According to AM05, Mn3HgSe2Te2 in P3m1 (remark: not the ground state) has an average volume per atom of 28.7 Å³/atom.

At the HSE06 level, FeB in Cmcm (-1.2% biaxial strain in the (001) plane) (remark: doubtful) shows an average volume per atom of 8.4 Å³/atom. When unstrained FeB (Pnma) is measured, the volume is 8.23 Å³/atom (300 K, diffraction).